First-principles data

1. zinc silicate-II: SevenNet-0 (machine-learned potential) cell volume per atom 11.8 Å^3/atom [lab value: Zn2SiO4 (R-3): volume 12.42 Å³/atom (diffraction)]
2. tetragonal LuY₂O₄Cl in P4/mmm, tetragonal: SevenNet-0 (machine-learned potential) cell volume per atom 16.7 Å^3/atom